First-principles data

Compound	Space group	Case	expt.	Theory	Remark	Net magnetic moment [μB per atom]
kieserite-type H2CoSeO5	-	biaxially strained by -1% in the (001) plane	-	DFT (PBE)	-	0.33
BaCaCr2O6	P4/mmm	-	-	PBE+U	not the ground state	0.41
TiMnS4	P2_1/c	-	-	PW91	-	0.35
KYCu2O4	Amm2	-	-	DFT (PBEsol)	doubtful	0.03
ZrMoCoSi2	I-4m2	-0.5% biaxial strain in the (001) plane	-	DFT (PBEsol)	-	0.21
CoAg2Cu	Pmm2	biaxially strained by +3% in the (001) plane	-	DFT (PBEsol)	-	0.40
Gd2TlP2	Cmc2_1	-	-	PBE+U	-	2.95
Fe2Co3Ni3	R-3m	-	-	RPBE	-	1.53
cubic perovskite SrFeO3	Pm-3m	-	saturation moment per atom = 0.7 μB (in a saturating field, 4 K, pulsed-field magnetization along [111])	DFT-LDA	-	0.68
Fe2AsBr	P-6m2	collinear AFM, moments changing sign from one (10-10) plane to the next	-	DFT (PBEsol)	-	0.00
H2PbFe2As2O10	C2/m	biaxially strained by -3% in the (100) plane	-	DFT (PBE)	-	0.53
PdFe3	Fm-3m	-	-	DFT (PBEsol)	-	2.18
SrMn5As3	Cmcm	-	-	DFT (PBE)	-	0.00
Bi2FeAlO6	R3	+3% [0001] uniaxial strain, lateral dimensions fixed	-	DFT (PBE)	-	0.50
CuInMn2O6	C2/c	-	-	PBE+U	-	0.00
CdCoSe2	R3m	-	-	DFT (r2SCAN)	-	0.74
LiMnO2	P2/c	+4.5% shear, axes [001] and [010]	-	rSCAN	-	0.00
CoNiC2	P4/mmm	-	-	DFT (PBEsol)	-	0.22
InVO3	R3c	-3.6% uniaxial strain along [0001], other dimensions held	-	DFT (PBEsol)	-	0.39
Co3Fe2Ni	Pmm2	-	-	DFT (PBE)	-	1.74
Sr2TiMnO6	P4/mmm	-	-	DFT (PBE)	not the ground state	0.30
Mg2Mn2SSeTe2	P4mm	-	-	rev-vdW-DF2	not the ground state	1.19
VSnS2Se2	P3m1	biaxially strained by -1.6% in the (0001) plane	-	rev-vdW-DF2	-	0.17
SnMgTiTe4	R3m	-	-	vdW-DF-C09	-	0.04
Ti3Co3Si2Ge	P-6	+2% biaxial strain in the (0001) plane	-	DFT (PBEsol)	-	0.13
rhombohedral NdOF	R-3m	biaxially strained by -3% in the (0001) plane	-	DFT (PBEsol)	-	1.00
Mn5FeSn2	Amm2	-1% uniaxial strain parallel to [010]	-	DFT (PBEsol)	-	1.21
HfWTiO6	Imm2	-	-	hybrid DFT (HSE06)	-	0.22
CrMoN2	P3m1	-	-	DFT (PBEsol)	-	0.37
CdNiCl4	C2/m	-2.4% uniaxial strain parallel to [010]	-	PBE0	-	0.33
Re5Ni10In4Sb	R-3m	-	-	DFT (PBE)	-	0.38
Fe2CoNi	P4/mmm	-	-	DFT (r2SCAN)	-	2.12